DFT results

Within PET-OMat-S+D3(BJ) (machine-learned potential), monoclinic ordered Ga0.5In0.5As0.25Sb0.75 [Pm, monoclinic] (biaxial ε_∥ = -2%, (100) plane) is found to have a mean atomic volume of 29.4 A^3/atom.
Within DFT-PBE, monoclinic MoW2Si4Ge2 [C2, monoclinic] (biaxial ε_∥ = -1.2%, (001) plane) is found to have a distance from W to its farthest first-shell neighbor of 2.711 Å and an out-of-plane strain normal to (001) of 0.833 %.
Within DFT-PBEsol, trigonal ordered CdTe0.25S0.25Se0.5 [P3m1, trigonal] (biaxial ε_∥ = -1.5%, (0001) plane) is found to have an out-of-plane strain normal to (0001) of 1.394 %.
Experimentally, TaFe2 (P63/mmc) has a formation enthalpy of -57.8 kJ/mol, or -0.2 eV/atom. Within DFT-PBE, C14 TaFe2 is found to have an E_f of -0.20 eV per atom.
orthorhombic NiV2Si6 [Immm, orthorhombic] was studied in optB88-vdW, where its mean atomic volume equals 14.5 A^3/atom.
Within PET-OMAD-S (machine-learned potential), rhombohedral ordered Sc0.4In0.4Al0.2N [R3m, rhombohedral] (uniaxial strain ε = -2.25% along [0001]) is found to have a mean atomic volume of 11.0 A^3/atom.
When unstrained AuLi2Ge (F-43m) is measured, the volume is 14.68 Å³/atom (diffraction). Within DFT-PBE, cubic AuLi2Ge [F-43m, cubic] (uniaxial strain ε = -0.8% along [001]) is found to have a mean atomic volume of 15.4 A^3/atom.
cubic RuSi2 [Fm-3m, cubic] was studied in PW91, where its D(E) averaged from about 0.2 eV below to about 0.2 eV above E_F equals 0.770 states/eV per atom and its mean Fermi velocity ⟨v_F⟩ equals 5.521 10⁵ m/s.
Within DFT-PBE, trigonal Ge2SbGaTe5 [P3m1, trigonal] (ε_biax = -4.5% in the (0001) plane, all other strains zero) (remark: doubtful) is found to have a D(E) averaged from about 0.2 eV below to about 0.2 eV above E_F of 0.338 states/eV per atom.
Experimentally, Ag2Na (Fd-3m) has a = 7.943 Å (powder X-ray diffraction). Within DFT-PBE, cubic Ag2Na [Fd-3m, cubic] is found to have a length of lattice vector a of 8.017 Å, a crystal density of 6.154 g/cc and a mean nearest-neighbor separation of 2.998 Å.
Within DFT-PBEsol, hexagonal NiRu2 [P-62m, hexagonal] is found to have a calculated bandgap of 0.00 eV.
Within SevenNet-0 (machine-learned potential), orthorhombic Ti2Pb2P3F3 [Pmmm, orthorhombic] is found to have a bulk elastic modulus of 89 GPa.
Within DFT-PBEsol, tetragonal Ni2YP2 [I4/mmm, tetragonal] is found to have a D(E) averaged from about 0.2 eV below to about 0.2 eV above E_F of 0.299 states/eV per atom, an isotropically averaged Drude plasma energy of 4.198 eV, an intraband plasma frequency ω_p (E ∥ ab) of 4.007 eV, a Drude plasma energy ħω_p along the c axis of 4.557 eV, a directionally averaged resistivity–mean free path product of 15.16 10⁻¹⁶ Ω m² and a bulk resistivity × MFP, basal plane of 16.93 10⁻¹⁶ Ω m².
Within TPSS, rhombohedral ordered Cd0.25Zn0.75Te [R3m, rhombohedral] is found to have a calculated direct gap E_g,dir of 0.956 eV.
Within DFT-PBE, tetragonal PtCo6Mn [P4/mmm, tetragonal] (biaxial ε_∥ = +0.75%, (100) plane) is found to have a D(E) averaged from about 0.2 eV below to about 0.2 eV above E_F of 1.579 states/eV per atom, a spin polarization P close to the Fermi level of -21.58 % and a largest on-site spin moment of 1.766 μ_B.
Within DFT-PBEsol, trigonal ordered AlP0.5As0.5 [P3m1, trigonal] is found to have a mean atomic volume of 21.6 A^3/atom.
Experiment gives Co (Fm-3m) a Young's modulus of 199.7 GPa (β (fcc), 298 K) and a C11 of 225 GPa (298 K). Experiment gives Co (P63/mmc) a shear modulus of 76.3 GPa. Within DFT-PBE, Co [Fm-3m] is found to have a D(E) averaged from about 0.2 eV below to about 0.2 eV above E_F of 1.191 states/eV per atom, a mean Fermi velocity ⟨v_F⟩ of 3.704 10⁵ m/s, a spin polarization P close to the Fermi level of -74.61 %, a G_VRH of 104.2 GPa, a modulus of elasticity (Hill average) of 269.2 GPa and a C11 of 297.3 GPa.
Within DFT-PBEsol, tetragonal ordered Sc0.5In0.5N [P4/mmm, tetragonal] (-1.5% axial strain along [100] at fixed cross-section) is found to have a calculated direct gap E_g,dir of 0.940 eV.
Measurements on PbS (cubic, Fm-3m) at ambient pressure find a melting point of 1114 °C, or 1387 K (approximate). Within DFT-r2SCAN, galena (PbS) (pressurized to 1.5 GPa) is found to have a melting temperature T_m of 1521 K.
monoclinic Ti2SnPb3O9 [Pm, monoclinic] was studied in DFT-PBEsol (remark: doubtful), where its average electron effective mass equals 3.45 m_e.
tetragonal Al4YN5 [I4/mmm, tetragonal] was studied in PET-OMat-S (machine-learned potential), where its lowest zone-center optical phonon frequency (negative if imaginary) equals -165.4 cm-1.
Experiment gives unstrained Lu2O3 (Ia-3) a highest zone-centre phonon of 612 cm⁻¹ (Raman). A-type Lu2O3 [P-3m1, trigonal] (biaxial ε_∥ = -0.75%, (0001) plane) was studied in PET-OMat-S (machine-learned potential) (remark: without LO-TO splitting), where its maximum zone-center phonon frequency (no LO-TO splitting) equals 536 cm-1.
thortveitite (Sc2Si2O7) [C2/m] (+1% biaxial strain in the (001) plane) was studied in DFT-PBE, where its calculated bandgap equals 4.29 eV.
Within r2SCAN+rVV10, orthorhombic NbZrSn2O6 [Pmm2, orthorhombic] (constrained to the Ge2ZrNbO6 lattice) is found to have a D(E) averaged from about 0.2 eV below to about 0.2 eV above E_F of 0.180 states/eV per atom.
orthorhombic ordered WNbSi1.5Ge0.5 [Pmm2, orthorhombic] was studied in PET-OMAD-S (machine-learned potential), where its G_VRH equals 72.15 GPa and its modulus of elasticity (Hill average) equals 191.3 GPa.
Within DFT (LDA), In2Ga3P2As3 [Imm2] (at 1 GPa) is found to have a directionally averaged hole effective mass (harmonic mean) of 0.069 m_e.
Within SevenNet-0 (machine-learned potential), Ba2ZrSnO6 [P4/mmm] is found to have a bulk elastic modulus of 146 GPa.
Within DFT-PBEsol, rhombohedral ordered Cd0.5Zn0.5Se [R3m, rhombohedral] is found to have a length of lattice vector a of 4.134 Å, a lattice parameter c of 20.45 Å, a crystal density of 5.524 g/cc, a mean nearest-neighbor separation of 2.491 Å and a shortest interatomic distance involving Cd of 2.598 Å.
Within revPBE, B2 AlRh [Pm-3m, cubic] is found to have a mean atomic volume of 13.7 A^3/atom.
A 2D form of ordered In0.5Ga0.5Te was studied in MACE-MPA-0+D3(BJ) (machine-learned potential), where its lowest zone-center optical phonon frequency (negative if imaginary) equals 39.14 cm-1.
orthorhombic ZnMg2O3 [Immm, orthorhombic] (ε_biax = +2% in the (010) plane, all other strains zero) was studied in DFT-PBE, where its mean nearest-neighbor separation equals 2.138 Å, its d_min(O–first shell) equals 2.137 Å and its distance from O to its farthest first-shell neighbor equals 2.215 Å.
cubic Ge3N4 [I-43d, cubic] was studied in GLLB-SC, where its calculated direct gap E_g,dir equals 3.290 eV.